Simulation summary

orthorhombic dicobalt phosphide by PET-OMat-S (machine-learned potential) => volume 10.7 Å³ per atom [experimental value: volume 10.92 Å³/atom (diffraction)]
TaHfN2 (P-3m1) by PBEsol => volume 11.2 Å³ per atom
CaCdNi4O8 (F-43m) by LDA => volume 10.6 Å³ per atom
Au2CaSe4 (I41/a) by MACE-MPA-0 (machine-learned potential) => volume 25.4 Å³ per atom